HSE12s gives YTiNi (Pnma) a computed band gap of 0.00 eV.
PBEsol gives Ta6CrMo5 (Immm, orthorhombic) a formation energy of -0.15 eV per atom.
DD-r2SCANH gives TeBr3 (Cm, monoclinic) a computed smallest direct gap of 3.586 eV.
MS0 gives Cs2LiVI6 (P-3m1, trigonal) (+3% [0001] uniaxial strain, lateral dimensions fixed) a magnetic moment of 0.20 μB per atom.
SevenNet-l3i5 (machine-learned potential) predicts that TaNbCN (Cm, monoclinic) has a bulk modulus of 289 GPa.
MS2 predicts that HfNi3Si4 (Pm, monoclinic) ((010) in-plane biaxial strain of -4.5%) has a density of states within about 0.2 eV of the Fermi level of 0.455 states/eV per atom.
CHGNet 0.3.0 (machine-learned potential) predicts that TiTaO4 (C2/m, monoclinic) (remark: without LO-TO splitting) has a highest zone-center phonon of 667 cm⁻¹.
rVV10 gives C10H10Cl2HgN6O2 (P-1, triclinic) (under an applied pressure of 3 GPa) a volume of 9.7 Å³ per atom. Experimentally, C10H10Cl2HgN6O2 (P-1) at ambient pressure has a volume of 11.54 Å³/atom (298 K, diffraction).
r2SCAN gives TaSi6CGe6 (Cm, monoclinic) a density of states within about 0.4 eV of the Fermi level of 0.288 states/eV per atom.
optB88-vdW predicts that NiPbH6 (R-3m, rhombohedral) has a bulk modulus of 46 GPa.
EAM (force field) gives Ti5Co4Ag (P4/mmm) (remark: doubtful: it relaxed to a cell whose proportions differ from the given one's by over 8%; without LO-TO splitting) a highest zone-center phonon of 296 cm⁻¹.
optPBE-vdW gives In4P2AsSb (P3m1) a volume of 30.0 Å³ per atom.
PBEsol gives YHf4Mn5 (P4/mmm, tetragonal) a magnetic moment of 0.49 μB per atom.
PBEsol gives Pt4Se (P-421c, tetragonal) (remark: doubtful: the average over energy may be far from the value at the Fermi level itself, and can even change the other way) a density of states within about 0.2 eV of the Fermi level of 0.493 states/eV per atom.
vdW-DF3-opt2 predicts that Y4SnSbS2 (P2/m) has a density of states within about 0.2 eV of the Fermi level of 0.395 states/eV per atom.
PBEsol predicts that LaSc2ZnN (P4/mmm, tetragonal) (remark: without LO-TO splitting) has a highest zone-center phonon of 419 cm⁻¹.
r2SCAN gives Ga7AsSb6 (I-4m2) a hole mass (harmonic mean over directions) of 0.061 m_e.
GFN1-xTB (tight binding) predicts that Be3HgSe4 (P-43m, cubic) has a longitudinal speed of sound in a polycrystal of 4.846 km/s, a transverse speed of sound in a polycrystal of 2.856 km/s and an elastic Debye temperature of 351.3 K.
r2SCAN gives Sn2Cd3Se2Te3 (R-3m, rhombohedral) a formation energy of -0.42 eV per atom.
HSE06 predicts that Sc4IrCu3 (I4/mmm, tetragonal) (I4/mmm configuration, 42% heteroatomic pairs) has a density of states within about 0.4 eV of the Fermi level of 0.510 states/eV per atom.
r2SCAN predicts that Y2CuAgSe4 (C2/m, monoclinic) (C2/m configuration, 0% heteroatomic pairs) has a formation energy of -1.42 eV per atom.
PBEsol predicts that Ba2SrIn3Ge3H3 (R3) (on the lattice of Ba2SrIn3Sn3H3) has an onset of strong absorption (10 per μm) of 0.931 eV, a reflectance at 589 nm of 54.61 %, a refractive index at 589 nm of 4.593, an extinction coefficient at 589 nm of 3.032, a refractive index at 193 nm of 0.669 and an extinction coefficient at 193 nm of 1.587.
GW (G0W0 from r2SCAN) gives Sc2In3Al2N7 (I4mm) (on the lattice of Sc2In3Ga2N7) a computed smallest direct gap of 1.747 eV.
PET-MAD-S 1.6 (machine-learned potential) predicts that HfTi3SiC2 (Cmcm, orthorhombic) has a formation energy of -0.91 eV per atom.